Experimentally, CuInTe2 (I-42d) has a formation enthalpy of -107.1 kJ/mol. We ran DFT (PBEsol) on CuInTe2 (space group I-42d) and found that its formation energy from the elements is -0.2 eV per atom.
When defect chalcopyrite mercury indium selenide is calculated with vdW-DF3-opt2, the formation energy from the elements is -0.4 eV per atom.
Experimentally, Mg2Pb (Fm-3m) has a bulk modulus of 38.6 GPa (Voigt average from measured stiffnesses). When Mg2Pb (space group Fm-3m) is calculated with r2SCAN, Reuss's bound at 300 K, the B0 is 39 GPa.
Measurements on In4Te3 (Pnnm) find a band gap of 0.48 eV. We ran G₀W₀@PBE on In4Te3 (space group Pnnm) (on the r2SCAN+rVV10 structure) and found that its computed Eg (direct) is 0.42 eV.
When NdIr2 (Fd-3m) is measured, the formation enthalpy is -203 kJ/mol (give or take 0.016, by direct synthesis calorimetry). When cubic NdIr2 (space group No. 227) is calculated with BEEF-vdW, with its ensemble's spread, the formation energy from the elements is -0.7 eV per atom.
We ran LAK on Cs2AgF4 (space group Cmce) and found that its formation energy from the elements is -2.5 eV per atom.
In experiments on KBiSe2 (R-3m), the band gap is 1.09 eV (powder, diffuse reflectance). When rhombohedral KBiSe2 (space group No. 166) (on the r2SCAN+rVV10 structure) is calculated with DD-RSH-CAM with spin-orbit coupling, the computed bandgap is 1.4 eV.
Experimentally, Fe2CoSi (F-43m) has a saturation moment per atom of 1.22 μB (polycrystal, 5 K, SQUID magnetometry at 5 T). When inverse Heusler Fe2CoSi is calculated with vdW-DF3-opt2, the magnetic moment per atom is 1.2 μB per atom.